tetragonal PtFe (I4_1/amd) was studied in PBEsol, where its magnetic moment equals 1.62 μB/atom. When PtFe (P4/mmm) is measured, the saturation moment per atom is 1.7 μB (magnetization).